Simulation summary

With r2SCAN+SOC, we obtain for the (100) face of Rh2Ru5 [C2/m] (film 8.8 angstroms in thickness) a calculated electronic band gap of 0.00 eV.
With PBEsol, we obtain for a (11-20)-oriented film of B2Y (thickness of about 10 Å, with substitution of the outermost Y by Al) a calculated electronic band gap of 0.00 eV.
Calculations on AlIn2N6Sc3 [Cm] with PBEsol yield a calculated electronic band gap of 1.38 eV.
Calculations on the (001) surface of rutile TiO2 [P42/mnm] (8.8 Å film) with HSE03 yield a calculated electronic band gap of 3.81 eV. Experiment gives bulk TiO2 (rutile, P42/mnm) a band gap of 3.0 eV.
With HSE06@PBE, we obtain for KN9Na2 [C2/m] a calculated electronic band gap of 5.40 eV.
With LDA, we obtain for Ta4BC [I422] a calculated electronic band gap of 0.00 eV.
With PBE+D3(BJ), we obtain for Ag2F5Li3 [Immm] a calculated electronic band gap of 1.26 eV.
Calculations on SnGeO4 [P-421m] with PBE0@PBE yield a calculated electronic band gap of 3.52 eV.
Calculations on the (10-10) face of wurtzite BP (film 13.8 angstroms in thickness) with HSE06@PBE yield a calculated electronic band gap of 1.21 eV. In the lab, bulk BP (F-43m) shows a band gap of 2.0 eV (300 K).
Calculations on the (010) face of O4SnTi [Cmmm] (film 6.7 angstroms in thickness) with PBE yield a calculated electronic band gap of 2.26 eV.
With LDA, we obtain for a 2D form of ordered W0.5Mo0.5Se2 [Pm] (2L) a calculated electronic band gap of 1.11 eV. In experiments on W0.5Mo0.5Se2 (monolayer, P63/mmc), the optical gap is 1.57 eV (monolayer, 300 K, photoluminescence).
With optB88-vdW, we obtain for a 2D form of GeSb2Se2Te2 [R3m] (number of layers: 1) (remark: doubtful: the gap is so narrow that the bands may be crossed or inverted) a calculated electronic band gap of 0.14 eV.